Lu1 O3 Y1 (No. 194); MACE-MPA-0 (machine-learned potential); E$_{f}$ -3.7 eV/atom
NbCo2Ru (P4/mmm); DFT (r2SCAN); E$_{f}$ -0.1 eV/atom
Cr1 O12 W3 (No. 123); DFT-PBE; volume per atom 14 A^3/atom
A15 Nb$_{3}$Si (No. 223); SevenNet-l3i5 (machine-learned potential); bulk modulus B$_{0}$ 190 GPa
C1 Ni8 O1 (No. 123), uniaxial [001] strain of +2%; DFT-PBEsol; D(E) averaged from about 0.2 eV below to about 0.2 eV above E$_{F}$ 1.360 states/eV per atom; spin polarization near the Fermi level -43.28 %; maximum local spin moment 0.654 μ_B; E(ε) − E(0) 3.755 meV atom⁻¹; tension-positive uniaxial stress 5.671 GPa
FeB-type HfSi (Pnma); WC; D(E) averaged from about 0.2 eV below to about 0.2 eV above E$_{F}$ 0.219 states/eV per atom
Ga1 In2 Sb3 (No. 44), uniaxial [100] strain of +2.4%; PET-OMat-S (machine-learned potential); lowest optical-branch frequency at the BZ center (negative for an imaginary mode) 40.97 1/cm
Bi1 Hf2 K1 O6 (No. 38), Amm2 symmetry before relaxation; DFT-PBEsol; calculated band-gap energy 3.5 eV
tetragonal ZrO$_{2}$, uniaxial strain ∥ [110]: -2.25%, transverse dimensions constant; SCAN; calculated smallest direct gap 4.743 eV; vs experiment: ZrO2 (tetragonal, P42/nmc): smallest direct gap 5.87 eV (film, nanostructure, 5 nm layers in Al2O3 nanolaminate, Al2O3 absorption subtracted, optical transmission and reflection)
Te1 Zn1 (No. 186); DFT (LDA); calculated smallest direct gap 0.884 eV; vs experiment: Te1 Zn1 (F-43m): band gap 2.39 eV (2 K)
ordered Hf$_{0.5}$Ti$_{0.5}$O$_{2}$ (No. 12), uniaxial [010] strain of -3%; PET-OMAD-S (machine-learned potential); E(ε) − E(0) 7.522 meV atom⁻¹; tension-positive uniaxial stress -5.405 GPa
orthorhombic KNbO$_{3}$, biaxial ε$_{∥}$ = +1%, (100) plane; DFT-PBEsol; maximum distance from Nb to its first-shell neighbors 2.195 Å; ε$_{⊥}$ (normal to the (100) plane) -0.498 %
H1 Na1 O4 Se1 (No. 14); MACE-MPA-0+D3(BJ) (machine-learned potential); E$_{f}$ -1.3 eV/atom; vs experiment: H1 Na1 O4 Se1 (phase not stated): formation enthalpy -821.4 kJ/mol (298 K)
Fe1 Mo1 Ni2 (No. 123); DFT-PBE; volume per atom 12 A^3/atom
tetragonal PbTiO$_{3}$ (No. 99); revPBE; calculated band-gap energy 2.0 eV
C1 Cr1 N1 Ti1 (No. 8), biaxial ε$_{∥}$ = +3%, (001) plane; DFT-PBEsol; volume per atom 9 A^3/atom
Tl2Ga2SSe3, sheet; PBE+D3(BJ) (remark: doubtful: it includes the strain energy of another functional's geometry); E$_{f}$ -0.3 eV/atom
InGa4AlN6 (P3m1); DFT (LDA); volume per atom 12 A^3/atom
HfO2, sheet, on the lattice of PtO2; HSE06@PBE; calculated smallest direct gap 6.957 eV
stannite Cu$_{2}$HgSiTe$_{4}$; DFT (r2SCAN); volume per atom 28 A^3/atom
TiSiC2 (P63mc); RPBE; calculated band-gap energy 1.0 eV
HfZrO3Te, sheet; HSE06@PBE; calculated smallest direct gap 1.817 eV
K1 La1 O2 (No. 194), P = 1 GPa; DFT-PBEsol; dilatation ΔV/V -1.394 %
Pt1 Ru2 (No. 71); DFT-PBE; D(E) averaged from about 0.2 eV below to about 0.2 eV above E$_{F}$ 0.785 states/eV per atom; Fermi velocity averaged over the Fermi surface 5.042 10⁵ m/s